Compound & Symmetry & System & experimental value & Functional & Remark & Result \\
\hline
ordered W$_{0.5}$Mo$_{0.5}$GeSi & C2/m & - & - & optB86b-vdW & doubtful: it includes the strain energy of another functional's geometry & formation enthalpy -0.19 eV atom⁻¹ \\
W$_{2}$TeMoO$_{12}$ & Pmmm & - & - & PBEsol & - & atomic volume 13.7 Å^3/atom \\
ScInGaAlN4 & Pm & - & - & PET-OMat-S (machine-learned potential) & - & atomic volume 13.1 Å^3/atom \\
fcc metallic silver (110) surface & - & slab thickness = 7.2 Å & bulk Ag (Fm-3m): band gap = 0 eV (a metal, no gap) & PBEsol & - & computed bandgap energy 0.00 eV \\
MoSeTe & P3m1 & sheet, 4 layers & - & LDA & - & computed minimum direct band gap 0.786 eV \\
epsilon-cobalt monosilicide & - & manganese-on-cobalt substitution (Mn$_{Co}$), substituted fraction x = 1/16 & - & MACE-MPA-0 (machine-learned potential) & - & substitution energy 0.30 eV \\
RbLiS (100) surface & P4/nmm & slab thickness = 10.9 Å & - & PBEsol & - & EA 1.65 eV \\
TaWS$_{2}$Se$_{2}$ & P$\bar{6}$m2 & bismuth-on-tantalum substitution (Bi$_{Ta}$), dopant: Bi, 25% & - & PBE+D3(BJ) & - & unit cell dimension a 3.317 angstrom; cell parameter along the c axis 12.58 angstrom; ⟨d⟩ from the doped site to its 6 NNs 2.790 angstrom; relative change in volume per atom 3.429 % \\
Pt$_{6}$GeGaSi & P$\bar{6}$ & - & - & r2SCAN & - & atomic volume 15.1 Å^3/atom \\
MgHf$_{2}$N$_{3}$I & P4/mmm & - & - & PBEsol & doubtful: it includes the strain energy of another functional's geometry & formation enthalpy -1.42 eV atom⁻¹ \\
HgMnO3 & Pm-3m & Ag substituting for Hg, 25% Ag & - & r2SCAN & doubtful & electronic DOS in a window of about ±0.4 eV centered on the Fermi energy 0.333 states/eV per atom; spin polarisation near the Fermi level 0.58 % \\
Hf$_{3}$SeS$_{5}$ & P31m & isolated sheet, 1 monolayer & - & PBE+D3(BJ) & - & valence band maximum below the vacuum level 6.16 eV \\
wurtzite Si$_{0.5}$Ge$_{0.5}$ (11$\bar{2}$0) surface & - & H-terminated 7.9 Å slab & - & r2SCAN & - & valence band maximum below the vacuum level 4.96 eV \\
YScN$_{2}$ (100) surface & P4/nmm & slab thickness = 10.1 Å & - & SCAN & doubtful: it includes the strain energy of another functional's geometry & surface energy per unit area 2.40 J/m^2 \\
cubic KSF (110) surface & Fm$\bar{3}$m & slab thickness = 5.7 Å & - & r2SCAN & - & EA 0.81 eV \\
Mo$_{2}$WS$_{3}$Te$_{3}$ & - & isolated sheet & - & HSE06 & doubtful: it includes the strain energy of another functional's geometry & mixing energy relative to isostructural MoSTe and WSTe sheets -3.176 meV per atom \\